{"compound": "α-SnS", "space_group": "Pnma", "measured": "volume 24.19 Å³/atom (diffraction)", "method": "optB86b-vdW", "volume [Å³ per atom]": 24}